Computed values

crystal & space group & case & experiment & theory & calculated band-gap energy [eV] \\
\hline
Ag-Ni-Pd-Sn compound AgNi$_2$Pd$_2$Sn & No. 44 & - & - & PBEsol+DMFT & 0.00 \\
KTlCdSiS4 & I222 & - & - & DFT (LDA) & 2.66 \\
Pt & Fm-3m & (311) surface, 9.5 Å film & bulk Pt (Fm-3m): band gap = 0 eV (a metal, no gap) & DFT-PBEsol & 0.00 \\
Sc-Ir-Pt compound Sc$_2$IrPt & No. 123 & (110) facet, 6.8 Å thin film & - & WC & 0.00 \\
CsCl-type ScAu & - & (110) facet, 19.0 Å thin film & bulk ScAu (CsCl type, Pm-3m): band gap = 0 eV (a metal, no gap) & DFT-PBEsol & 0.00 \\
Ta$_2$BP & No. 194 & (11-20) facet, 5.0 Å thin film & - & hybrid DFT (HSE06) & 0.00 \\
Sn3S4Se2 & R3 & sheet, 1 layer & - & HISS & 2.33 \\
Nb2Co & I4/mcm & (101) surface, 5.7 Å film & - & HISS+SOC & 0.00 \\
Mg-Zr-Rh compound MgZr$_2$Rh & No. 99 & - & - & hybrid DFT (HSE06) & 0.00 \\
LiF$_2$H & No. 166 & (10-10) facet, 4.3 Å thin film & - & hybrid DFT (HSE06) & 7.49 \\
NaScAsPO7 & P1 & - & - & hybrid DFT (HSE06) & 6.29 \\
Pd-Ag-Sn compound PdAgSn$_4$ & No. 123 & (101) facet, 7.6 Å thin film & - & hybrid DFT (HSE06) & 0.00 \\